Simulation summary

We ran TM on SnMnIn [P4/nmm] and found that its net moment is 1.12 μB per atom.

When Zn2SnSiN4 [I-4] (+2% biaxial strain in the (001) plane) is calculated with DFT-r2SCAN, the computed band gap is 1.75 eV.

We ran DFT-HSE06 on InGa<sub>3</sub>Ba [I4mm] and found that its density of states within about 0.2 eV of the Fermi level is 0.241 states/eV per atom.

When CuW<sub>5</sub> [P4/mmm] is calculated with DFT-PBEsol, the density of states within about 0.2 eV of the Fermi level is 0.601 states/eV per atom, the Drude plasma energy (mean over directions) is 4.327 eV, the Drude plasma energy (in the basal plane) is 4.170 eV, the Drude plasma energy (along c) is 4.625 eV, the resistivity times mean free path, ρλ (mean over directions) is 12.19 10⁻¹⁶ Ω m² and the resistivity times mean free path, ρλ (in the basal plane) is 13.32 10⁻¹⁶ Ω m².

When LaIr2SiAs [I4mm] is calculated with DFT-PBEsol, the elastic constant C33 is 231.1 GPa, the elastic constant C44 is 91.11 GPa, the Drude plasma energy (mean over directions) is 3.794 eV, the Drude plasma energy (in the basal plane) is 3.246 eV, the Drude plasma energy (along c) is 4.702 eV and the resistivity times mean free path, ρλ (mean over directions) is 18.25 10⁻¹⁶ Ω m².

We ran DFT (LDA) on MgIn2Te4 [I-42m] and found that its volume is 33.6 Å³ per atom.

When WZ indium arsenide (+1% uniaxial strain parallel to [11-20]) is calculated with GFN1-xTB (tight binding) (remark: without LO-TO splitting), the top optical phonon is 231 cm⁻¹. Experiment gives InAs (P63mc) a highest zone-centre phonon of 217.2 cm⁻¹ (nanostructure, 78 K, Raman scattering).

We ran r2SCAN+rVV10 on CaGa2S3Se [P1] and found that its volume is 23.4 Å³ per atom.

When Mo<sub>2</sub>Ti<sub>2</sub>C<sub>3</sub> [C2/m] (biaxial ε<sub>∥</sub> = +2.25%, (001) plane) is calculated with DFT-HSE06, the density of states within about 0.2 eV of the Fermi level is 0.316 states/eV per atom, the energy relative to the unstrained cell is 18.10 meV/atom and the mean in-plane stress, positive in tension is 10.84 GPa.

We ran vdW-DF3-opt1 on AgY<sub>2</sub> [I4/mcm] (remark: without LO-TO splitting) and found that its top optical phonon is 141 cm⁻¹.

When AuSr<sub>2</sub>O<sub>4</sub> [I4/mmm] is calculated with MS-PBEl, the density of states within about 0.2 eV of the Fermi level is 0.078 states/eV per atom.

We ran DFT-PBEsol on SrZnO2 [Pnma] (at 8 GPa) (remark: without LO-TO splitting) and found that its top optical phonon is 605 cm⁻¹.

When K3ClI2 [P-3m1] is calculated with r2SCANh, the computed band gap is 4.96 eV.

When AlBP<sub>2</sub> [Pmn2<sub>1</sub>] (+2.25% uniaxial strain parallel to [100]) is calculated with DFT-r2SCAN, the volume is 16.0 Å³ per atom.

We ran PET-OMAD-S (machine-learned potential) on HgPb<sub>4</sub>TeSe<sub>4</sub> [I4/m] (remark: without LO-TO splitting) and found that its top optical phonon is 121 cm⁻¹.

When PtS2Cl2 [C2/m] is calculated with rVV10, the energy of formation is -0.54 eV per atom.